SevenNet-l3i5 (machine-learned potential) gives 4H-BaMnO3 in P63/mmc (remark: not the ground state) a cell volume per atom of 13.5 Å^3/atom. In experiments on BaMnO3 (R-3m), the volume is 12.93 Å³/atom (diffraction).

SCAN predicts that a (0001) slab of hcp titanium (4.6 Å thick film) has a calculated VBM–CBM gap of 0.00 eV. Experiment gives bulk Ti (P63/mmc) a band gap of 0 eV (a metal, no gap).

CHGNet 0.3.0 (machine-learned potential) predicts that VSn3O8 in Immm has an aggregate shear-wave velocity VS of 2.812 km/s and a Debye temperature derived from elastic moduli of 411.4 K.

PET-MAD-S 1.6 (machine-learned potential) predicts that a (110) slab of CsKSiF6 in F-43m (12.1 Å thick film) has a surface energy γ of 0.15 J m⁻².

PET-OMat-S (machine-learned potential) predicts that In2Ga2SbP3 in Cmm2 has a compression modulus of 57 GPa.

GGA-PBEsol predicts that a neutral Rh-on-Se antisite in CuRh2Se4 in I41/amd (28-atom cell) has an average outward relaxation of the first-neighbor shell around the defect of 0.055 Å and a largest host-atom relaxation distance of 0.116 Å.

GGA-PBE gives distrontium nitride (Sr2N) in R-3m a cell length a of 3.850 Å, a length of lattice vector c of 20.94 Å, a density ρ of 3.509 g/cc, an avg. NN distance rNN of 2.611 Å and a shortest interatomic distance of 2.611 Å. As measured, it has a = 3.857, c = 20.696 Å (anti-CdCl2 type, neutron powder diffraction) and a density of 3.547 g/cm³ (X-ray).

GGA-PBE gives a neutral vacancy on the magnesium sublattice (V_Mg) (site 1 of 4) in magnesium sulphide (MgS) in P6_3mc (48 atoms per supercell) a M_tot per cell of 2 μB and a max. atomic spin moment ms of 0.443 μB.

DFT-LDA predicts that a neutral vacancy on the iodine sublattice (V_I) in lithium iodate (LiIO3) in P3 (30-atom host supercell, chemical potentials taken from the elemental phases) (remark: doubtful: it includes the strain energy of another functional's geometry) has an energy of formation of 7.01 eV.

HSEsol gives a neutral vacancy on the barium sublattice (V_Ba) in barium scandium tantalum oxide (Ba2ScTaO6) in P4/mmm (30 atoms per supercell) a calculated largest gap near EF of 1.775 eV, a calculated HOMO-LUMO energy gap ΔEHL of 0.000 eV, a M_tot per cell of 2 μB and a max. atomic spin moment ms of 0.342 μB. When undoped Ba2ScTaO6 (Fm-3m) is measured, the band gap is 4.66 eV (powder, diffuse reflectance).

GGA-PBEsol predicts that the neutral copper self-interstitial (Cu_i) in copper silver oxide (CuAg7O4) in R-3m (24 atoms per supercell) has a largest host-atom relaxation distance of 1.101 Å.

GGA-PBE predicts that Al substituting for Ge in Ti2GeSi3 in C2221 (1 in 4) (remark: doubtful: it includes the strain energy of another functional's geometry) has an energy of substitution of 0.06 eV.